Formula & Space group & Case & Method & Remark & Result & lab value \\
\hline
MgNiCr3O8 & P2_1, #4 & - & r²SCAN & - & largest spin moment on one atom 2.320 μB & - \\
La2CoTi3O10 & I-4m2 & - & PBEsol & - & largest spin moment on one atom 2.552 μB & - \\
Fe3S4 & F-43m & - & PBEsol & - & largest spin moment on one atom 1.264 μB & Fe3S4 (Fd-3m): ordered moment 3 μB (for Fe, 10 K, neutron powder diffraction) \\
Fe3GaO6 & R3 & +1% biaxial strain in the (0001) plane, other dimensions held & PBE & - & largest spin moment on one atom 3.803 μB; energy relative to the unstrained cell 2.483 meV/atom; mean in-plane stress, positive in tension 4.282 GPa & - \\
ordered FeTa0.5Nb0.5O4 & Imm2, #44 & - & HSE06 & not the ground state & largest spin moment on one atom 4.251 μB & - \\
NaLiCr2F8 & Immm & +2.4% biaxial strain in the (100) plane & revPBE & - & largest spin moment on one atom 2.773 μB & - \\
BaLaCr2O6 & Pmn2_1, #31 & - & PBE+U & - & largest spin moment on one atom 2.590 μB & - \\
Cs2MoCdF6 & Fm-3m, #225 & - & PBE & doubtful & largest spin moment on one atom 1.086 μB & - \\
Fe2GaO4 & Imma, #74 & under biaxial strain of +1.2% in the (001) plane & PBE & - & largest spin moment on one atom 3.309 μB; energy relative to the unstrained cell 1.624 meV/atom; mean in-plane stress, positive in tension 2.012 GPa & - \\
Rb4SrMn3F12 & R-3m, #166 & - & PBE+U & - & largest spin moment on one atom 4.660 μB & - \\
3R-silver chromite & - & - & PBE0 & - & largest spin moment on one atom 2.895 μB & - \\
NaNi2F6 & P4_2nm, #102 & - & PBE+U & - & largest spin moment on one atom 2.320 μB & - \\